First-principles data

formula  symmetry  case  theory  remark  result  expt.
In4AlPAs4  Imm2  -  PBEsol  -  heat of formation -0.24 eV/atom  -
Hg3S2Se  C2/c  on the lattice of Pb3S2Se  r2SCAN  -  lowest Γ-point phonon frequency excluding acoustic modes (imaginary reported as negative) -32.59 1/cm  -
SrMgNI  P-6m2  -  GLLB-SC  -  hole conductivity effective mass (directional harmonic mean) 0.529 m₀  -
In3PSb2  P3m1  -  r2SCAN  -  lowest Γ-point phonon frequency excluding acoustic modes (imaginary reported as negative) 24.40 1/cm  -
ScAg2Sb  P4/mmm  -  PET-OMAD-S (machine-learned potential)  -  polycrystalline shear modulus in the Voigt-Reuss-Hill approximation 37.23 GPa; Hill-averaged Young's modulus 97.28 GPa; elastic tensor component C11 135.0 GPa; elastic tensor component C12 79.91 GPa; elastic tensor component C13 58.88 GPa; elastic tensor component C33 103.2 GPa  -
LaSc2Ga2N5  R-3m  -  PBEsol  -  calculated band gap E_g 0.33 eV  -
AuAlSeS  P-1  -  PET-OMat-S (machine-learned potential)  -  atomic volume 21.0 Å³/atom  -
L12 NiPt3  Pm-3m  -  HSE12s  doubtful  spin polarisation in the vicinity of the Fermi level -42.25 %  -
monoclinic Cu2GeS3  Cc  +1.5% biaxial strain in the (001) plane  HISS  -  calculated smallest direct gap 1.990 eV; strain energy E_s 4.060 meV per atom; average in-plane stress (tensile positive) 2.331 GPa  unstrained Cu2GeS3 (Cc): band gap = 1.59 eV (exciton photoluminescence)
CaIrAl3  I4mm  -  r2SCAN  -  phonon contribution to the basal-plane electrical resistivity at 300 K 20.24 μΩ·cm; c-axis ρ_e-ph at 300 K 26.55 μΩ·cm; λ_e-ph 0.628; electronic MFP λ_e (T = 300 K) 5.545 nm  -
GeSi4C5  P3m1  same cell size and shape as SnSi4C5  TPSSh  -  calculated band gap E_g 2.11 eV  -
CdS  Pmmn  -  LDA  -  atomic volume 26.8 Å³/atom  CdS (F-43m): volume = 24.81 Å³/atom (diffraction)
TiTe3  P4/mmm  -  HSE06  -  lowest Γ-point phonon frequency excluding acoustic modes (imaginary reported as negative) 60.77 1/cm  -
CdSnZn2Te4  I-4  uniaxially strained by -1.5% along [001]  GW (G0W0@HSE06)  -  calculated smallest direct gap 2.063 eV  -
Fe2Ni2Ga  R-3m  -  PBEsol  -  atomic volume 11.3 Å³/atom  -
CuAu-ordered CuInS2  P-4m2  ε_biax = +3% in the (100) plane  PBEsol  -  atomic volume 21.5 Å³/atom  unstrained CuInS2 (I-42d): volume = 21.22 Å³/atom (diffraction)
Zr3Al  Pmmn  -  r2SCAN  -  atomic volume 21.2 Å³/atom  Zr3Al (Pm-3m): volume = 21.18 Å³/atom (diffraction)
Mg3IrAu2  P4/mmm  -  MACE-MPA-0 (machine-learned potential)  -  compression modulus 94 GPa  -
Ta4ZrNbW2Co4  Amm2  +1.5% biaxial (001) strain at constant perpendicular cell length  r2SCAN  -  average nearest-neighbour interatomic distance 2.577 Å; minimum first-shell coordination distance d_min of Nb 2.636 Å; longest Nb–neighbour distance in the first coordination sphere 3.267 Å  -
GaB4As4Sb  Imm2  -  r2SCAN  -  hole conductivity effective mass (directional harmonic mean) 0.217 m₀  -
Rb2MgGeTe4  I-42m  -0.8% biaxial strain in the (100) plane  PBEsol  -  lowest Γ-point phonon frequency excluding acoustic modes (imaginary reported as negative) 42.47 1/cm  -
Ti6ZnSn2  P-62m  -  r2SCAN  -  electron-phonon resistivity at 300 K 68.2 μΩ·cm  -
Hf2ZrS3Se3  P3m1  at 1 gigapascals  HSE06+D3  -  atomic volume 23.3 Å³/atom  -
In5NP2As2  R3m  at 4 gigapascals  r2SCAN  -  volume change -5.064 %  -